{"compound": "ordered Sn0.5Si0.5N", "space_group": "Ima2", "system": "pressurized to 10 GPa", "method": "PBEsol", "volume per atom [Å³/atom]": 11.8}
{"compound": "Pt2S3 (platinum sesquisulfide)", "space_group": "R-3m", "system": "pressurized to 1.5 GPa", "method": "r2SCAN+D3(BJ)", "volume per atom [Å³/atom]": 17.3}
{"compound": "ordered K0.5Na0.5BaBr3", "space_group": "R3", "method": "r2SCAN", "volume per atom [Å³/atom]": 39.4}
{"compound": "LuNi5", "space_group": "P6/mmm", "system": "+1% uniaxial strain along [0001]", "method": "HSE06", "remark": "doubtful", "volume per atom [Å³/atom]": 13.4, "measured": "unstrained LuNi5 (P6/mmm): volume 13.39 Å³/atom (diffraction)"}